Calculated properties

When barium beryllium fluoride (BaBeF4) (Pnma) is calculated with HSE06, the theoretical direct band gap is 10.07 eV.
In the lab, Y2CdS4 (Fd-3m) shows a density of 3.94 g/cm³ (spinel, calculated from X-ray cell). We ran r2SCANh on spinel Y2CdS4 (Fd-3m) and found that its theoretical direct band gap is 2.17 eV, its theoretical E_gap with SO coupling is 2.14 eV, its theoretical density is 3.91 g/cm3 and its E_hull (compound itself excluded from the hull) is -3 meV atom⁻¹.
When CdGe2MgP4 (I-4) is calculated with HSE06, the theoretical direct band gap is 2.15 eV.
When AgBO4Zn2 (I-42m) is calculated with r2SCANh, the theoretical direct band gap is 2.78 eV, the theoretical E_gap with SO coupling is 1.81 eV, the theoretical density is 6.31 g/cm3 and the E_hull (compound itself excluded from the hull) is 43 meV atom⁻¹.
When cadmium arsenide (CdAs4) (P41212) is calculated with HSE06, the theoretical direct band gap is 0.93 eV and the theoretical E_gap with SO coupling is 0.92 eV.
We ran HSE06 on strontium gallium oxide (Sr2Ga6O11) (Pnnm) and found that its theoretical direct band gap is 4.56 eV, its theoretical E_gap with SO coupling is 4.51 eV, its theoretical density is 5.21 g/cm3 and its E_hull (compound itself excluded from the hull) is 15 meV atom⁻¹.
When AgMgGaTe3 (C2221) is calculated with HSE06, the theoretical direct band gap is 1.72 eV, the theoretical E_gap with SO coupling is 1.49 eV, the theoretical density is 5.09 g/cm3 and the E_hull (compound itself excluded from the hull) is 11 meV atom⁻¹.
When barium silver sulfide (BaAg2S2) (P-3m1) is calculated with HSE06, the theoretical direct band gap is 1.96 eV and the theoretical E_gap with SO coupling is 1.94 eV.
When CrUO4 (Pbcn) is calculated with HSE06, the theoretical direct band gap is 3.45 eV, the theoretical density is 8.10 g/cm3 and the E_hull (compound itself excluded from the hull) is -6 meV atom⁻¹.
In experiments on CuGaO2 (Pna21), the optical gap is 1.47 eV (at an unstated temperature, by diffuse reflectance, on a powder). We ran HSE06 on delafossite CuGaO2 (R-3m) and found that its theoretical direct band gap is 3.82 eV.
When copper zirconium sulfide (Cu4ZrS4) (I-42m) is calculated with HSE06, the theoretical direct band gap is 2.93 eV and the theoretical E_gap with SO coupling is 2.77 eV.
When Ag3S4Sb (I-42m) is calculated with HSE06, the theoretical direct band gap is 1.16 eV and the theoretical E_gap with SO coupling is 1.14 eV.
When silver indium aluminum oxide (Ag2InAlO4) (P-3m1) is calculated with HSE06, the theoretical direct band gap is 3.01 eV.
We ran HSE06 on CdMgP4Si2 (I-4) and found that its theoretical direct band gap is 2.09 eV and its theoretical E_gap with SO coupling is 2.08 eV.
We ran HSE06 on In2GeSe (I-42d) and found that its theoretical direct band gap is 0.48 eV and its theoretical E_gap with SO coupling is 0.38 eV.
Measurements on GaAlO3 (alloy, R-3c) find a band gap of 6.45 eV (film, XPS energy-loss onset). When monoclinic GaAlO3 (C2/m) is calculated with HSE06, the theoretical direct band gap is 5.26 eV.
When Y3GaO6 (Cmc21) is measured, the band gap is 5.49 eV (powder, UV-visible absorption). When yttrium gallium oxide (Y3GaO6) (Cmc21) is calculated with HSE06, the theoretical direct band gap is 5.60 eV and the theoretical E_gap with SO coupling is 5.47 eV.
We ran HSE06 on InS4Sb (P2/m) and found that its theoretical direct band gap is 1.31 eV and its theoretical E_gap with SO coupling is 0.99 eV.
When barium lanthanum platinum oxide (BaLa2PtO5) (P4/mbm) is calculated with HSE06, the theoretical direct band gap is 3.96 eV.
As measured, BaCu2SnS4 (P3121) has a band gap of 1.88 eV (UV-vis diffuse reflectance). We ran HSE06 on barium copper tin sulfide (BaCu2SnS4) (P3121) and found that its theoretical direct band gap is 1.63 eV.
When As16S17 (P2) is calculated with HSE06, the theoretical direct band gap is 2.51 eV.
When dysprosium tantalum oxide (DyTaO4) (C2/c) is calculated with HSE06 (remark: 4f levels left out), the theoretical direct band gap is 5.91 eV.
When ZrGe2O6 (P-31m) is calculated with HSE06, the theoretical direct band gap is 5.49 eV and the theoretical E_gap with SO coupling is 5.31 eV.
When LaO4Sb (P21/c) is calculated with HSE06, the theoretical direct band gap is 4.07 eV and the theoretical E_gap with SO coupling is 4.02 eV.
When LiP3Si3 (Pbam) is calculated with r2SCAN, the theoretical direct band gap is 0.95 eV.
When Pb4SeS3 (R-3m) is calculated with HSE06, the theoretical direct band gap is 0.78 eV.
When rubidium zinc oxide (Rb2Zn2O3) (C2/m) is calculated with HSE06, the theoretical direct band gap is 3.06 eV and the theoretical E_gap with SO coupling is 3.06 eV.
When Rb4SnCl6 (R-3c) is calculated with HSE06, the theoretical direct band gap is 4.63 eV.
We ran HSE06 on cesium cadmium sulfide (Cs2CdS2) (Ibam) and found that its theoretical direct band gap is 3.44 eV.
We ran r2SCAN+rVV10 on silver mercury indium sulfide (AgHg2InS4) (I-42m) and found that its theoretical direct band gap is 0.22 eV.
When Ge2Sb2Te5 (P-3m1) is measured, the optical gap is 0.5 eV (hexagonal). We ran HSE06 on trigonal Ge2Sb2Te5 and found that its theoretical direct band gap is 0.56 eV and its theoretical E_gap with SO coupling is 0.22 eV.
We ran r2SCAN+rVV10 on CsI4Sb (C2/c) and found that its theoretical direct band gap is 2.40 eV.